Calculated properties

Q: What does GGA-PBEsol give for tantalum disilicide (TaSi2) (space group I4/mmm)?
A: The atomic volume is 14.4 A^3/atom.
As measured, TaSi2 (P6422) has a volume of 14.47 Å³/atom (diffraction).